W7B2 (Cmmm) / r2SCAN meta-GGA / enthalpy of formation -0.16 eV per atom
Zn<sub>3</sub>TeSe<sub>2</sub> (P3m1) / r2SCAN+rVV10 / computed band gap 1.04 eV
potassium chloride / r2SCAN meta-GGA / high-frequency dielectric constant ε<sub>∞</sub> (r2SCAN) 2.28; vs measured: electronic permittivity = 2.13 (rock-salt, square of optical refractive index)
Ra<sub>2</sub>HgP<sub>2</sub> (Ibam) / r2SCAN+rVV10 / magnetic moment per atom 0.00 μB/atom
TaAu2 (P4/nmm), (001) surface / r2SCAN meta-GGA / vacuum work function 4.91 eV
ScNi4Cu (P-6m2) / r2SCAN meta-GGA / average volume per atom 12.7 Å^3/atom
CuI:S ([S] = 10^15.1 cm⁻³, growth temperature 350 °C, anion share 1) / VASP (PBEsol with hybrid band edges) / log₁₀ of the hole density in cm⁻³ 19.48 / E<sub>A</sub> − E<sub>V</sub> 0.327 eV / decimal logarithm of the compensation charge density in cm⁻³ 17.88 / log10 of the solubility limit in cm⁻³ 19.16 / solute supersaturation Δμ -0.289 eV
ZnSe with 25% ZnS, doped with 10^15.3 cm⁻³ Li, grown at 1000 °C with anion share 0.83 and 10^−1 bar of hydrogen, annealed at 500 °C / HSE (33% exact exchange) defect energies in mass action (remark: hydrogen from H2 or its compound with the anion, whichever gives it the lower chemical potential) / log₁₀ of the hole density in cm⁻³ 15.83 / decimal logarithm of the compensation charge density in cm⁻³ 12.35
yttrium oxytelluride (I4/mmm) / HSE06 hybrid DFT / enthalpy of formation -3.14 eV per atom
YScNi<sub>2</sub> (Fm-3m), (110)-oriented surface, no spin / DFT (PBE) / vacuum work function 3.21 eV
YSF (P63mc) / r2SCAN+D4 / average volume per atom 19.4 Å^3/atom; vs measured: YSF (P63/mmc): volume = 19.88 Å³/atom (diffraction)
InOCl (Pmmn), (001) surface, against: CdTe / band alignment (HSE06, as a correction to r2SCAN+rVV10) / HSE06 conduction band offset relative to CdTe -0.65 eV / HSE06 valence band offset (hole barrier) from CdTe 3.02 eV / HSE06 limiting barrier height for carriers from CdTe -0.65 eV
SrCa<sub>3</sub>O<sub>4</sub> (Cmmm) / r2SCAN meta-GGA / volumetric mass density 3.86 g/cc / ΔE vs. competing phases 29 meV/atom / crystal binding energy relative to isolated atoms 5.55 eV per atom
Hg in 1000 nm of Ga16In20N36, doped to 1e18 cm⁻³ / VASP (HSE06 on PBE+U geometries) / defect level (VBM = 0) 0.6997 eV / decimal logarithm of the non-radiative Shockley–Read–Hall lifetime -8.99 s
ZrRhSi (Pnma) / r2SCAN meta-GGA / volumetric mass density 7.69 g/cc / ΔE vs. competing phases -81 meV/atom / crystal binding energy relative to isolated atoms 6.43 eV per atom / density of states at the Fermi level 0.61 per eV per atom
Tl<sub>2</sub>Cd<sub>2</sub>O<sub>3</sub> (P2<sub>1</sub>/c) / r2SCAN+rVV10 / magnetic moment per atom 0.00 μB/atom
Y2MgNi2 (P4/mbm), (201) surface, no spin / r2SCAN meta-GGA / vacuum work function 3.35 eV
Sm<sub>2</sub>Pd<sub>2</sub>Pb (P4/mbm) / r2SCAN meta-GGA (remark: 4f moments left out) / magnetic moment per atom 0.00 μB/atom
NaAcPo<sub>2</sub> (R-3m), hydrogen at an interstitial site (H<sub>i</sub>) / the study of a defect (r2SCAN+rVV10, against HSE06's band edges) / defect formation energy E<sub>f</sub> (E<sub>F</sub> at midgap, most favorable chemical potentials) 1.45 eV
Sr3H4(BH4)2 (C2/m) / r2SCAN meta-GGA / volumetric mass density 2.60 g/cc / ΔE vs. competing phases 1 meV/atom / crystal binding energy relative to isolated atoms 3.20 eV per atom
Sr3Ge2O7 (I4/mmm) / r2SCAN meta-GGA / K<sub>0</sub> 152 GPa
BaZnO2 (P3121) / r2SCAN meta-GGA / average volume per atom 16.8 Å^3/atom; vs measured: volume = 16.84 Å³/atom (diffraction)
YTeBr (Cmcm) / r2SCAN+D4 / computed band gap 1.59 eV
double perovskite Ba<sub>2</sub>ZnMoO<sub>6</sub> / r2SCAN meta-GGA / average volume per atom 13.3 Å^3/atom
Pt<sub>2</sub>Si<sub>3</sub> (P6<sub>3</sub>/mmc), (20-21)-oriented surface / r2SCAN meta-GGA / specific surface energy 1.22 J/m^2
ZrTaTe<sub>4</sub> (Cm) / r2SCAN+rVV10 / enthalpy of formation -0.65 eV per atom
LaAuBi (P6<sub>3</sub>/mmc) / DFT (PBE) / average volume per atom 28.3 Å^3/atom
CaZnSi5As (P-3m1) / r2SCAN meta-GGA / Wulff-shape surface energy Σγ_hkl A<sub>hkl</sub>/ΣA_hkl 0.88 J/m^2 / relative area of the most exposed facet family in the Wulff construction 44 % / Wulff shape flatness 1.8 / elongation of the equilibrium crystal habit 1 / Wulff shape sphericity Ψ 0.83 / formation energy E<sub>f</sub> of 5 nm NPs -0.125 eV per atom
B<sub>2</sub>TeSe (P-3m1), (0001)-oriented surface / r2SCAN+rVV10 / semilocal ionization energy 5.08 eV / electron affinity (semilocal DFT) 3.53 eV
NaGe2N3 (Cmc21), interstitial H / the study of a defect (r2SCAN, against HSE06's band edges) / defect formation energy E<sub>f</sub> (E<sub>F</sub> at midgap, most favorable chemical potentials) 0.63 eV
In<sub>2</sub>Hf<sub>2</sub>Nb<sub>2</sub>N<sub>3</sub> (R-3m) / r2SCAN meta-GGA / computed band gap 0.00 eV
Cu<sub>2</sub>ZnSc<sub>2</sub>S<sub>5</sub> (R3m), element: Cu, temperature: 600, vacancies: 0 / PET-MAD, by classical dynamics (remark: an upper limit) / log₁₀ of the copper tracer diffusion coefficient D* (or its upper limit) in the pristine crystal at 600 K, from MD with a universal interatomic potential -6.39 cm²/s / decimal logarithm of the perfect-crystal copper-ion conductivity at 600 K (universal-potential molecular dynamics, estimate or upper limit) -1.58 S/cm